DFT results

Task: estimate the DFT-r2SCAN result for tetragonal Al2GaZn2 (#139).
Answer: density 4.806 g/cm^3, mean distance to the closest neighbouring atom 2.585 Å, lattice parameter a 3.903 Å, unit cell dimension c 11.54 Å and mean bond length between the Ga site and its 8 nearest neighbours 3.004 Å

Task: estimate the PET-OMat-S (machine-learned potential) result for rhombohedral Al5PAs3Sb (#160).
Answer: elastic stiffness coefficient c44 33.23 GPa, Voigt-Reuss-Hill Poisson ratio ν_VRH 0.258, Vickers hardness H_V from an empirical formula 5.616 GPa, longitudinal wave speed c_L in a polycrystal 5.695 km s⁻¹, transverse acoustic velocity v_T in polycrystalline form 3.253 km s⁻¹ and elastic Debye temperature θ_D 372.0 K

Q: What does DFT-PBEsol give for Ge2BiInTe5 (Cm)?
A: The ΔE_f is -0.11 eV atom⁻¹.

Task: estimate the DFT-PBEsol result for trigonal Zn2CdSe2Te (#156).
Answer: frequency of the lowest Γ-point optical mode (negative values denote imaginary frequencies) 29.37 cm⁻¹

Task: estimate the DFT-HSE06 result for tetragonal Pd4Rh2La (#139).
Answer: average volume per atom 17.0 Å^3/atom

Q: What does WC give for rhombohedral Al3PtLa2 (#166) (under 1 GPa pressure)?
A: The electronic density of states near the Fermi level (within about 0.2 eV) is 0.548 states/eV per atom.

Q: What does DFT-PBEsol give for orthorhombic CSi3 (#42) (remark: without LO-TO splitting)?
A: The ω_max(Γ) is 711 cm⁻¹.

Task: estimate the DFT-r2SCAN result for tetragonal BSi2As (#122) (ε_biax = -0.5% in the (100) plane).
Answer: frequency of the lowest Γ-point optical mode (negative values denote imaginary frequencies) 157.9 cm⁻¹

Q: What does MACE-MPA-0 (machine-learned potential) give for trigonal Sn3Ni2 (#164)?
A: The ΔE_f is -0.08 eV atom⁻¹.

Task: estimate the PET-MAD-S 1.6+D3(BJ) (machine-learned potential) result for trigonal Sn2Ti3HfC6 (#156).
Answer: K_0 158 GPa

Task: estimate the PET-MAD-S 1.6 (machine-learned potential) result for cubic InTi3B (#221).
Answer: polycrystalline shear modulus in the Voigt-Reuss-Hill approximation 97.71 GPa, VRH-averaged elastic modulus E 237.8 GPa, elastic stiffness coefficient c11 308.0 GPa, elastic stiffness coefficient c12 56.03 GPa, elastic stiffness coefficient c44 82.37 GPa and Voigt-Reuss-Hill Poisson ratio ν_VRH 0.217

Task: estimate the SevenNet-l3i5 (machine-learned potential) result for tetragonal V3S2 (#139) (remark: doubtful: it includes the strain energy of another functional's geometry).
Answer: ΔE_f -0.68 eV atom⁻¹

Q: What does DFT-HSE06 give for tetragonal Cu2AuPSe4 (#121)?
A: The average volume per atom is 21.8 Å^3/atom.

Task: estimate the MACE-MPA-0 (machine-learned potential) result for rhombohedral InScS2 (#160).
Answer: frequency of the lowest Γ-point optical mode (negative values denote imaginary frequencies) 44.83 cm⁻¹

Task: estimate the r²SCAN+D3(BJ) result for monoclinic LuBrI2 (#11) (ε_biax = +0.75% in the (010) plane).
Answer: strain energy 0.259 meV per atom and average in-plane stress (σ_xx + σ_yy)/2 (tensile > 0) 0.145 GPa

Q: What does rMS-RPBEl give for NiAs-type CuSn (applied [0001]–[11-20] shear of +3%)?
A: The electronic density of states near the Fermi level (within about 0.2 eV) is 0.329 states/eV per atom, the ⟨v_F⟩ is 11.56 10⁵ m/s, the strain energy is 2.658 meV per atom and the τ is 1.568 GPa.

Q: What does vdW-DF3-opt1 give for Mg2CdZnTe3Se (Pmm2)?
A: The ΔE_f is -0.68 eV atom⁻¹.

Task: estimate the HSE06+BSE result for orthorhombic potassium tantalate (#65).
Answer: index of refraction at 589 nm (excitons included) 2.237
In the lab, KTaO3 (phase not stated) shows a refractive index of 2.24 (2 to 77 K).

Q: What does DD-PBE0 give for LuHBrI (P63mc)?
A: The theoretical minimum direct band gap is 4.809 eV.

Q: What does DFT-r2SCAN give for tetragonal GaTlLa4Mg2N2 (#139)?
A: The electronic density of states near the Fermi level (within about 0.4 eV) is 0.387 states/eV per atom and the max. Γ phonon freq. (computed cell) is 388.0 cm⁻¹.

Q: What does DFT-PBEsol give for Ca2ZnO3 (Immm)?
A: The frequency of the lowest Γ-point optical mode (negative values denote imaginary frequencies) is -158.6 cm⁻¹.

Q: What does DFT-PBEsol give for orthorhombic AuLuSrSTe2 (#63) (remark: doubtful)?
A: The average high-frequency dielectric constant is 10.40 and the directionally averaged long-wavelength refractive index is 3.225.

Task: estimate the DFT-PBEsol result for CdIn2SiAs2P2 (Fmm2).
Answer: average volume per atom 24.4 Å^3/atom

Task: estimate the DFT-PBEsol result for monoclinic Zn2SnK2Te4 (#12).
Answer: transverse acoustic velocity v_T in polycrystalline form 1.606 km s⁻¹ and elastic Debye temperature θ_D 168.1 K

Q: What does r²SCAN+D3(BJ) give for trigonal cadmium oxide (#156)?
A: The average volume per atom is 16.1 Å^3/atom.
As measured, CdO (Fm-3m) has a volume of 12.94 Å³/atom (diffraction).

Task: estimate the MS-PBEl result for PdPtSe2 (Pmmm).
Answer: ΔE_f -0.26 eV atom⁻¹

Q: What does PET-OMat-S (machine-learned potential) give for trigonal Al3Cu2Ta3 (#156)?
A: The elastic stiffness coefficient c44 is 39.45 GPa, the Voigt-Reuss-Hill Poisson ratio ν_VRH is 0.326, the longitudinal wave speed c_L in a polycrystal is 4.437 km s⁻¹, the transverse acoustic velocity v_T in polycrystalline form is 2.256 km s⁻¹ and the elastic Debye temperature θ_D is 294.0 K.

Q: What does DFT-r2SCAN give for orthorhombic CoTi3 (#71) (applied [100]–[001] shear of +4.5%) (remark: without LO-TO splitting)?
A: The ω_max(Γ) is 309 cm⁻¹.

Q: What does DFT (LDA) give for ZnSnPAs (R3m) (remark: without LO-TO splitting)?
A: The ω_max(Γ) is 325 cm⁻¹.

Task: estimate the DFT-HSE06 result for tetragonal ordered Si1.5Ge0.5C (#119).
Answer: electronic density of states near the Fermi level (within about 0.2 eV) 0.158 states/eV per atom

Task: estimate the HSEsol+SOC result for hexagonal Al3IrTa2 (#194).
Answer: electronic density of states near the Fermi level (within about 0.4 eV) 0.386 states/eV per atom

Q: What does PET-OMAD-S (machine-learned potential) give for cubic gallium antimonate (#216)?
A: The polycrystalline shear modulus in the Voigt-Reuss-Hill approximation is 17.44 GPa, the VRH-averaged elastic modulus E is 49.07 GPa, the elastic stiffness coefficient c11 is 98.55 GPa, the elastic stiffness coefficient c12 is 82.42 GPa, the elastic stiffness coefficient c44 is 29.04 GPa and the Voigt-Reuss-Hill Poisson ratio ν_VRH is 0.407.